Computed values

Formula & Symmetry & System & Functional & Computed band-gap energy [eV] & experimental value \\
\hline
NaCl-type KH & - & - & DFT (PBE) & 3.4 & - \\
wurtzite MgSe & P6_3mc & - & PBE0 & 4.2 & MgSe (zinc blende, F-43m): band gap 4.05 eV (300 K) \\
ordered In0.5Al0.5P & P3m1 & biaxially strained by -1.6% in the (0001) plane & DFT (PBEsol) & 1.2 & In0.5Al0.5P (alloy, F-43m): smallest direct gap 2.69 eV (film, 5 K) \\
CrB-type CaSi & - & biaxially strained by +1.6% in the (001) plane & PBE+D3 & 0.0 & - \\